Calculated properties

| Crystal | Symmetry | Method | Volume [Å³ per atom] | measured |
|---|---|---|---|---|
| Sr$_2$AgPuO$_6$ | C2/m, no. 12 | r2SCAN+U | 15.0 | - |
| Ca$_2$Pd$_2$Sn | Immm, no. 71 | r²SCAN | 22.9 | - |
| Na$_4$Fe$_2$O$_5$ | P2$_1$/c, no. 14 | r2SCAN+U | 13.4 | volume 13.62 Å³/atom (diffraction) |
| Mg4Pt5In | P4/mmm | r²SCAN | 15.9 | - |
| C$_7$H$_{10}$O$_5$ | P1, no. 1 | r2SCAN+rVV10 | 8.2 | volume 8.71 Å³/atom (100 K, diffraction) |
| LaInGe | Cmcm, no. 63 | r²SCAN | 25.8 | - |
| CdInSnCl5 | C2/c | r2SCAN+rVV10 | 30.6 | - |
| SrCu3O4 | Pm-3n | r²SCAN | 11.4 | - |
| KYGeS3 | P21/m | r2SCAN+rVV10 | 26.3 | - |
| PdV$_4$S$_8$ | I$\bar{4}$m2, no. 119 | r²SCAN | 17.7 | - |
| MgCu5 | Cmmm | r²SCAN | 12.4 | - |
| Ba4AgZr3O12 | Im-3m | r²SCAN | 14.6 | - |
| NaAgPbF6 | P42nm | r²SCAN | 16.0 | - |
| La2BC2 | I4/mmm | r²SCAN | 17.4 | - |
| Ba$_3$As$_2$O | Pbam, no. 55 | r2SCAN+rVV10 | 28.6 | - |
| LaSc$_4$Cu$_5$ | P4/mmm, no. 123 | r²SCAN | 18.1 | - |
| BaSrTi$_2$OSe$_2$F$_2$ | I4mm, no. 107 | r²SCAN | 18.6 | - |
| ordered BaTe$_{0.75}$S$_{0.25}$ | Pmmm, no. 47 | r2SCAN+rVV10 | 40.6 | - |
| Sr3Zn3In | Cmcm | r²SCAN | 28.5 | - |
| Zr$_4$MnNiP$_2$ | Pm, no. 6 | r²SCAN | 17.2 | - |
| Ba6Sb2PI3 | C2/m | r2SCAN+rVV10 | 43.5 | - |
| plutonium(IV) fluoride | Fmmm, no. 69 | r2SCAN+rVV10 | 12.5 | - |
| Rb$_2$NaNiBr$_6$ | R$\bar{3}$m, no. 166 | r2SCAN+U+rVV10 | 29.9 | - |
| Ca$_4$SnBi$_2$ | C2/m, no. 12 | r2SCAN+rVV10 | 32.8 | - |
| SrAgBi$_2$ | P4/nmm, no. 129 | r2SCAN+rVV10 | 29.0 | - |
| Mg$_6$PtGa | I4/mmm, no. 139 | r²SCAN | 19.3 | - |
| Hf$_3$Cu$_2$Zn$_4$ | C2/m, no. 12 | r²SCAN | 16.0 | - |
| K$_3$Na$_3$PbCl$_8$ | R$\bar{3}$m, no. 166 | r2SCAN+rVV10 | 27.7 | - |
| V5Se4S4 | C2/m | r²SCAN | 18.7 | - |
| Ti$_2$Nb | P2$_1$/m, no. 11 | r²SCAN | 17.5 | - |
| CaPu$_2$Se$_4$ | I$\bar{4}$2d, no. 122 | r²SCAN | 24.8 | - |
| RbAg$_2$BiCl$_6$ | R3, no. 146 | r2SCAN+rVV10 | 27.8 | - |